Computed values

[MS2] Cu2CoSnS4 (copper cobalt tin sulfide) in Fmm2, -3% uniaxial deformation along [010]: net spin moment = 0.0 μ_B/atom
[r2SCAN] TaCo6Cu in P4/mmm: net spin moment = 0.9 μ_B/atom
[PBEsol] Hf2MnRh in P4/mmm (remark: doubtful): mean carrier speed at the Fermi energy = 3.925 10⁵ m/s
[MACE-MPA-0 (machine-learned potential)] Hf4Ru5Zn in P4/mmm: B_0 = 197 GPa
[rev-vdW-DF2] ordered HfNBr0.5I0.5 in Pmm2 (remark: doubtful): directionally averaged hole effective mass (harmonic mean) = 0.412 m₀
[HSE06@PBE] GeSi13 in Cm, +1.6% uniaxial deformation along [010]: calculated energy gap = 1.0 eV
[LDA] scheelite-type NaO4I, -1% equibiaxial strain in (001): cell volume per atom = 13 Å³/atom [measured: unstrained NaO4I (I41/a): volume 14.18 Å³/atom (diffraction)]
[PBEsol] CsRb2CdF5 in Immm: heat of formation = -2.6 eV per atom
[MS-B86bl] BaOsFeO6 in P-31m (remark: doubtful: it includes the strain energy of another functional's geometry): heat of formation = -1.4 eV per atom
[HSE06] Fe7Ni3 in C2/m, -1% uniaxial deformation along [001]: D(E) averaged from about 0.2 eV below to about 0.2 eV above E_F = 0.382 states/eV per atom, near-E_F spin polarization = -44.84 %, maximum local spin moment = 3.110 μB
[MS0] C6H8Cl2N2Ni in P2/c, pressure: 3 GPa: calculated energy gap = 1.4 eV
[PBEsol+DMFT] NiZnAs in Pmn21: maximum long-time d-shell magnetic moment in the paramagnetic phase = 0.062 μB, largest unscreened (instantaneous) d-shell local moment = 0.973 μB, quasiparticle mass enhancement = 1.182
[r2SCAN] Cs2PtBi2 in Cmcm: cell volume per atom = 42 Å³/atom
[r2SCAN] Pt2Ge in P63/mmc: volumetric mass density = 16.30 g/cm³, mean NN distance = 2.564 Å, length of lattice vector a = 4.173 Å, lattice constant c = 6.252 Å, average distance from the Pt site to its first coordination shell = 2.857 Å
[HISS+SOC] CsRbPtC2 in P3m1: calculated energy gap = 1.9 eV
[r²SCAN+D3(BJ)-ATM] CO2 (carbon dioxide) in Pbcn, pressure: 1.5 GPa: CBM effective mass = 0.72 m₀
[SevenNet-0 (machine-learned potential)] Ga3Al5N7P in P3m1: heat of formation = -0.9 eV per atom
[PET-OMat-S (machine-learned potential)] HfW2Sn in P21/m: heat of formation = 0.0 eV per atom
[PBEsol] Sc3Li4Si4 in Immm: cell volume per atom = 16 Å³/atom
[PBEsol] Ca2TlGaN2 in P4mm: heat of formation = -0.6 eV per atom
[LDA] Au2CuSn in P4/mmm: B_0 = 143 GPa
[rev-vdW-DF2] ordered GaTe0.25S0.75 in C2/m, ordered P1 structure with 50% unlike-atom pairs: CBM effective mass = 0.20 m₀
[r2SCAN] Li7Al in P-1: heat of formation = -0.1 eV per atom
[SevenNet-0 (machine-learned potential)] LaRu2GeSi in I4mm: heat of formation = -0.8 eV per atom
[MACE-MPA-0 (machine-learned potential)] Zr2NiBiP in P63/mmc: cell volume per atom = 19 Å³/atom
[PBEsol] ZnAl2B6 in P63/mmc: D(E) averaged from about 0.4 eV below to about 0.4 eV above E_F = 0.118 states/eV per atom, relative energy vs. the P6/mmm ordering with 50% heteroatomic pairs = 4.671 meV per atom
[PBEsol] Ti2Ga in Cmcm: cell volume per atom = 16 Å³/atom [measured: Ti2Ga (P63/mmc): volume 16.15 Å³/atom (diffraction)]
[HSE06] AgAl2S4 in P-42m, +0.5% equibiaxial strain in (001): cell volume per atom = 22 Å³/atom
[HSE06] Cd2CoPtN in P4/mmm: B_0 = 131 GPa
[r²SCAN+D3(BJ)-ATM] V2CSb in P63/mmc, +1.5% equibiaxial strain in (0001): cell volume per atom = 14 Å³/atom
[PBEsol] Ba2PtNiSb2 in P-6m2: cell volume per atom = 28 Å³/atom
[SCAN] Si2CGe in Pmc21, -1.5% equibiaxial strain in (100): D(E) averaged from about 0.2 eV below to about 0.2 eV above E_F = 0.054 states/eV per atom